Within DFT-LDA, AlIn₃N₄ in No. 215 is found to have a calculated smallest direct gap of 0.440 eV.
CaPbSn₂O₆ in No. 25 was studied in DFT-LDA, where its calculated smallest direct gap equals 2.188 eV.
As measured, MgZnO2 (alloy, P63mc) has a band gap of 4.5 eV (film). MgZnO₂ in No. 156 was studied in PBE+D3(BJ), where its calculated smallest direct gap equals 1.898 eV.
In experiments on SnO2 (Pbcn), the band gap is 3.74 eV (film, optical transmission). Within HSEsol, scrutinyite-type SnO₂ is found to have a calculated smallest direct gap of 2.946 eV.
Within SCAN, KBiHf₂O₆ in No. 25 (+1.5% uniaxial strain along [010]) is found to have a calculated smallest direct gap of 3.729 eV.
Within B3LYP, HfTiO₄ in No. 113 (-1% uniaxial strain along [100]) is found to have a calculated smallest direct gap of 4.202 eV.
ZrGeO₄ in No. 115 was studied in GW (G0W0@PBE), where its calculated smallest direct gap equals 1.849 eV.
Within HSE06@PBE, CdZnTe₂ in No. 156 is found to have a calculated smallest direct gap of 1.478 eV.
Experiment gives unstrained BeO (wurtzite, P63mc) a band gap of 10.63 eV (77 K, direct). Within HSE06@PBE, β-BeO (+2% biaxial strain in the (001) plane, other dimensions held) is found to have a calculated smallest direct gap of 8.713 eV.
Within HSEsol, a free-standing 2D crystal of Sn₄S₅Se₃ (+0.5% uniaxial strain in its plane, at right angles to a shortest lattice vector) is found to have a calculated smallest direct gap of 1.741 eV.
A free-standing 2D crystal of WMoS₄ (+1% biaxial strain in its plane) was studied in HSE, where its calculated smallest direct gap equals 2.114 eV.
MgZnSn₂O₆ in No. 146 was studied in rSCAN, where its calculated smallest direct gap equals 2.736 eV.